FeSi-type manganese monosilicide; r2SCAN; volume: 11.8 Å³ per atom [measured: volume 11.82 Å³/atom (diffraction)]
Nb2Al2C (space group P-3m1); r2SCAN; volume: 15.1 Å³ per atom
rhombohedral GaRe$_6$As$_{13}$ (space group R3m); r2SCAN; volume: 16.8 Å³ per atom
rhombohedral AgLaTeS (space group R-3m); r²SCAN+rVV10; volume: 27.7 Å³ per atom